Formula; Symmetry; System; Method; Remark; Result; measured
K2BeSnSe4; I-42m; -; GGA-PBEsol; -; "G 15 GPa; modulus of elasticity 38 GPa"; -
Nb₂Ce₃Si₃; P6₃/mcm; -; r²SCAN; -; V/N 20.4 Å3/atom; -
ordered Mg₀.₂₅Cd₀.₇₅Te; P-43m; -; r2SCAN+rVV10; -; V/N 34.3 Å3/atom; -
Bi₅TlB₁₀O₂₄; Pc; (010) surface; HSE06, as a correction to r2SCAN+rVV10; -; IP_HSE06 8.89 eV; -
Ni₆W₄Nb₂P₁₁S₂; R3m; spin-restricted; r²SCAN; -; "ρ_calc 7.83 g/cm³; cohesive energy 5.26 eV per atom; DOS at the Fermi level 0.372 per eV per atom"; -
Sr₃B₂O₆; C2/c; spin-restricted; r²SCAN; -; V/N 13.6 Å3/atom; Sr3B2O6 (R-3c): volume = 13.48 Å³/atom (diffraction)
TiV2C; Cmcm; -; r²SCAN; -; V/N 11.4 Å3/atom; -
Cu₂Sb; P4/nmm; -; r²SCAN; -; ΔE_f 0.03 eV per atom; formation enthalpy = -2.74 kcal/mol (298 K)
W₃TeO₁₂; P1; -; HSE; -; calculated band gap with SOC 3.32 eV; -
BiPd₂Rh₂Mg₃; P4/nmm; (001) surface; RPBE; -; DFT-RPBE adsorption energy E_ads of H -0.44 eV; -
Ga₃Na₃SiSe₈; P-1; -; r2SCAN+rVV10; -; V/N 25.5 Å3/atom; -
HfMoN3; Cmcm; (001) surface; r²SCAN; -; surface energy per unit area 1.27 J m-2; -
Ag₃SiO₄; R3c; -; HSE; -; net spin moment 0.12 Bohr magnetons per atom; -
Aurivillius-phase Ti₄Bi₄BaO₁₅; Cmc2₁; -; r2SCAN+U; -; net spin moment 0.00 Bohr magnetons per atom; -
Ni₂WV₃N; Fd-3m; -; r²SCAN; -; V/N 11.6 Å3/atom; -
Zn13Ga2O16; R-3m; -; r²SCAN; -; net spin moment 0.00 Bohr magnetons per atom; -
NaTaW2N4; P63/mmc; -; r²SCAN; -; ΔE_f -0.83 eV per atom; -
In₂PtPd; Fm-3m; (111) surface; r²SCAN; -; work function φ 4.44 eV; -
ReTi₄Mg₃N₈; R-3m; -; r²SCAN; -; "ρ_calc 6.09 g/cm³; cohesive energy 5.76 eV per atom; DOS at the Fermi level 0.18 per eV per atom"; -
Co₂Mg₇O₉; I4/mmm; -; r2SCAN+U; -; calculated band-gap energy 3.18 eV; -
Sr3WO6; Cc; neutral O vacancy; r²SCAN; -; vacancy-induced Δμ_tot 0.00 μB; -
Sc2As; P4/nmm; -; r²SCAN; -; "G 62 GPa; modulus of elasticity 152 GPa"; -
hexagonal Co₂Ge; -; (0001) surface; r²SCAN; perhaps lowered by a distortion; surface energy per unit area 1.24 J m-2; -
tetragonal Cu₂S; -; -; r2SCAN+rVV10; -; ΔE_f -0.20 eV per atom; Cu2S (phase not stated): formation enthalpy = -18.97 kcal/mol, or -0.2742 eV/atom (291 K)